We ran DFT-PBE on rhombohedral ordered Sn0.4Ge0.6Se0.6Te0.4 (R3m) (+2.4% strain applied along the [010] axis) and found that its computed band gap E_g is 0.26 eV.

We ran rigid-ion Morse (force field) on SrFe2ZrO6 (P4/mmm) (remark: without LO-TO splitting) and found that its highest-frequency Γ mode without LO–TO splitting is 885 cm^-1.

We ran revTPSS on tetragonal InO8Si2Ta (I-4m2) (remark: doubtful: it includes the strain energy of another functional's geometry) and found that its formation energy from the elements is -2.52 eV atom⁻¹.

When hexagonal ordered In0.5Ga0.5S0.5Se0.5 (P-6m2) is calculated with r²SCAN+D3(BJ), the hole effective mass (harmonic mean over directions) is 0.410 m0.

When Ruddlesden-Popper distrontium titanate (I4/mmm) is calculated with DFT-PBE, the hole effective mass (harmonic mean over directions) is 1.498 m0.

We ran WC on rhombohedral AgCl2Na (R3m) and found that its volume per atom is 27.8 Å^3/atom.

We ran PBE+D3(BJ) on trigonal MoSSe3Ta (P3m1) ((0001) plane strained biaxially by +1%) and found that its volume per atom is 20.2 Å^3/atom.

When trigonal AlAsAuCl (P3m1) is calculated with rev-vdW-DF2, the density of states within about 0.2 eV of the Fermi energy is 0.412 states/eV per atom.

Measurements on unstrained CdS (F-43m) find a volume of 24.81 Å³/atom (diffraction). When zinc-blende CdS (F-43m) (+3% biaxial strain in the (001) plane) is calculated with r²SCAN+D4, the volume per atom is 25.4 Å^3/atom.

When orthorhombic MoO6Te (Pmn21) is calculated with r²SCAN+rVV10 (remark: doubtful: the average over energy may be far from the value at the Fermi level itself, and can even change the other way), the density of states within about 0.4 eV of the Fermi energy is 0.144 states/eV per atom.

When TaAs (I41md) (-2.25% biaxial strain in the (001) plane, other dimensions held) is calculated with DFT (LDA), the lowest q = 0 optical phonon frequency ν_opt (minus sign if imaginary) is 134.2 cm^-1.

We ran DFT-PBE on In3GaNAs3 (Pm) and found that its ⟨d⟩ from the N site to its 4 NNs is 2.272 Å.

When TiMoAl6 (C2/m) is calculated with optB88-vdW, the density of states within about 0.2 eV of the Fermi energy is 0.234 states/eV per atom.

We ran PET-OMat-S (machine-learned potential) on orthorhombic CoIr3 (Cmmm) ((001) plane strained biaxially by +0.75%) and found that its strain energy E_s is 2.563 meV atom⁻¹ and its direction-averaged in-plane stress σ_ip (positive for tension) is 3.941 GPa.

We ran PBEsol+D3 on Mg2CdSnO4 (Pm) (at 2 GPa) (remark: doubtful: it relaxed to a cell whose proportions differ from the given one's by over 8%) and found that its volume per atom is 12.2 Å^3/atom.

When hexagonal SSeTa (P63mc) is calculated with rev-vdW-DF2 (remark: doubtful: it includes the strain energy of another functional's geometry), the formation energy from the elements is -1.00 eV atom⁻¹.